* hexagonal La5AgPb3 (P6_3/mcm), Sr_{La} (14-fold site), 1/20 substitution: MACE-MPA-0 (machine-learned potential) energy of substitution 0.16 eV
* monoclinic CsK2Au3C6 (C2/m): DFT (r2SCAN) CBM effective mass 0.39 mₑ
* trigonal BaAl2Ti2O8 (P-3): rigid-ion Morse (force field) lowest optical phonon frequency at Γ (imaginary shown as negative) 95.72 cm⁻¹
* triclinic In4GaP2As3 (P1), V_{P}[0] (next to 1 Ga and 3 In), 30 atoms per supercell: DFT (LDA) (remark: doubtful) total magnetization of the cell 0.001 μ_B, maximum site-projected spin moment 0.000 μ_B
* (100) orthorhombic SrPb2F6 surface (Immm), 8.3 Å thick film: DFT (LDA) surface energy 0.57 J m⁻²
* triclinic RuSi4P4 (P1): MS-PBEl computed largest energy gap near the Fermi level 1.742 eV, computed HOMO-LUMO gap 1.742 eV; vs measured: band gap 1.9 eV (powder, diffuse reflectance)
* (101) tetragonal V5Pt4Ni surface (P4/mmm), 5.3 Å thick film: DFT (PBEsol) vacuum work function 4.69 eV
* IrRh2Co5 (I4/mmm): MACE-MPA-0 (machine-learned potential) V/N 12.5 Å^3/atom
* (100) tetragonal BaLaBi surface (I4/mmm), 4.9 Å thick film: DFT (PBEsol) electronic density of states near the Fermi level (within about 0.2 eV) 2.119 states/eV per atom
* γ-indium monoselenide (R3m): LAK computed largest energy gap near the Fermi level 1.173 eV, computed HOMO-LUMO gap 1.173 eV; vs measured: band gap 1.32 eV (rhombohedral, indirect)
* monoclinic Cs2TaF2Br4 (C2/m), Ta_{i}[0], 36-atom simulation cell, with respect to the elemental phases: hybrid DFT (HSE06) (remark: doubtful: it includes the strain energy of another functional's geometry) ΔE_f 3.16 eV
* (110) tetragonal Rh4Pt5Zn surface (P4/mmm), 3.9 Å thick film: DFT (r2SCAN) vacuum work function 5.47 eV
* (10-10) hexagonal Ca3PdGa3Ge2 surface (P-62m), 17.9 Å thick film: hybrid DFT (HSE06) (remark: doubtful: it includes the strain energy of another functional's geometry) surface energy 0.99 J m⁻²
* (100) monoclinic Sc2Au2Zn3 surface (C2/m), 13.2 Å thick film: hybrid DFT (HSE06) vacuum work function 3.69 eV
* (001) tetragonal Au8Cu surface (I4/mmm), 7.9 Å thick film: DFT (r2SCAN) average nearest-neighbor distance 2.781 angstrom, slab thickness between the outermost nuclei 5.957 angstrom, minimum interatomic distance 2.659 angstrom
* V4Co4Si3Ge (P-43m): DFT (PBEsol) (remark: doubtful) ε(0) 42.9
* Ru2Al3 (I4/mmm), Pd substituting for Ru, 1 in 18: DFT (r2SCAN) energy of substitution -0.33 eV
* rhombohedral Sc3InS (R-3m): DFT (LDA) electronic density of states near the Fermi level (within about 0.4 eV) 0.620 states/eV per atom
* MnRhCoSi (F-43m): hybrid DFT (HSE06) (remark: doubtful: it includes the strain energy of another functional's geometry) formation enthalpy -0.69 eV per atom
* Rb2ReI6 (Fm-3m): DFT (r2SCAN) (remark: not the ground state) maximum site-projected spin moment 2.335 μ_B
* (110) monoclinic Sc4Ni2GaGe4 surface (C2/m), 7.6 Å thick film: hybrid DFT (HSE06) vacuum work function 3.31 eV
* monoclinic La2Ag3Cu2 (C2/m): HSE12s electronic density of states near the Fermi level (within about 0.4 eV) 0.537 states/eV per atom
* IrNiCu2 (P4mm), (110) surface, 9.2 Å film: DFT (PBEsol) surface energy 2.49 J m⁻²
* (110) cubic Cs2TlMnCl6 surface (Fm-3m), 7.5 Å thick film: DFT (PBEsol) ionization potential (IP) 5.37 eV
* trigonal TlNiGaF6 (P312), Li_{i}[0], 27 atoms per supercell: DD-RSH-CAM computed largest energy gap near the Fermi level 6.375 eV, computed HOMO-LUMO gap 0.000 eV, total magnetization of the cell 5 μ_B, maximum site-projected spin moment 1.870 μ_B
* orthorhombic Au5In3 (Cmcm), V_{In}[0] (9-fold site), in the gold-rich limit, using a cell of 32 atoms: hybrid DFT (HSE06) (remark: doubtful: it includes the strain energy of another functional's geometry) ΔE_f 0.87 eV
* Rb2NaAsF6 (Fm-3m), neutral As vacancy, 40-atom cell, from the pure elements: MACE-MPA-0+D3(BJ) (machine-learned potential) (remark: doubtful) ΔE_f 5.80 eV
* Zr2MoCu (P4/mmm), (110) surface, 7.1 Å film: DFT (LDA) (remark: doubtful: it includes the strain energy of another functional's geometry) surface energy 2.11 J m⁻²
* Ti3Bi (C2), neutral Ti vacancy (11-fold site), 32-atom cell: hybrid DFT (HSE06) electronic density of states near the Fermi level (within about 0.4 eV) 0.658 states/eV per atom
* (100) tetragonal Pd2AuIn2 surface (P4/mbm), 7.4 Å thick film: DFT (r2SCAN) average nearest-neighbor distance 2.754 angstrom, slab thickness between the outermost nuclei 5.943 angstrom, minimum interatomic distance 2.717 angstrom
* (11-20) β-strontium cyanamide surface, 3.9 Å thick film: DFT (r2SCAN) ionization potential (IP) 4.94 eV
* orthorhombic Co2Pd2Ni3 (Imm2): DFT (PBEsol) electronic density of states near the Fermi level (within about 0.2 eV) 1.104 states/eV per atom, spin polarisation of the electronic states near the Fermi level -73.74 %, maximum site-projected spin moment 1.885 μ_B